According to HSE06@PBE, Al3PAs2 (space group No. 44) has a theoretical minimum direct band gap of 2.244 eV.
According to HSE06@PBE, α-cristobalite-like CO2 has a theoretical minimum direct band gap of 9.191 eV.
In experiments on unstrained Sr2MgWO6 (I4/m), the optical gap is 3.6 eV (at room temperature, from the onset of optical absorption). At the PBEsol level, Sr2MgWO6 (space group No. 225) (under biaxial strain of +3.6% in the (001) plane) shows a theoretical minimum direct band gap of 2.822 eV.
At the HSE06+D4 level, In2Ga2P3As (space group No. 8) (keeping the In2Ga2P3Sb lattice) shows a theoretical minimum direct band gap of 1.079 eV.
According to HSE06, Pb2HfTiO6 (space group No. 123) (P = 3 GPa) has a theoretical minimum direct band gap of 2.824 eV.
At the PBE level, Li2BaI4 (space group No. 111) shows a theoretical minimum direct band gap of 3.839 eV.
At the HSE03 level, a nanosheet of CoIrCl6 (under an in-plane biaxial strain of +1.5%) shows a theoretical minimum direct band gap of 2.175 eV.
According to HSE06, YGaAl2N4 (space group No. 111) has a theoretical minimum direct band gap of 3.873 eV.
According to HSE06, Y2HfTiO7 (space group No. 8) has a theoretical minimum direct band gap of 6.059 eV.
At the HSE06@PBE level, a nanosheet of Sb2SSeI2 (under an in-plane biaxial strain of -3%) shows a theoretical minimum direct band gap of 2.500 eV.
At the AM05 level, LuTaO4 (space group No. 115) shows a theoretical minimum direct band gap of 2.676 eV.
At the mBJ+SOC level, RbCd2AsS (space group No. 119) shows a theoretical minimum direct band gap of 0.836 eV.
At the HSE06@PBE level, NaCl-type CaTe shows a theoretical minimum direct band gap of 3.574 eV.
According to r²SCAN+rVV10, Pb2Bi2Se5 (space group No. 164) has a theoretical minimum direct band gap of 0.733 eV.
According to GW (G₀W₀@PBEsol), Li2HfO3 (space group No. 12) (under biaxial strain of +3% in the (001) plane) has a theoretical minimum direct band gap of 6.781 eV.
At the HSE06 level, Sr2PbTiO6 (space group P4mm) shows a theoretical minimum direct band gap of 2.492 eV.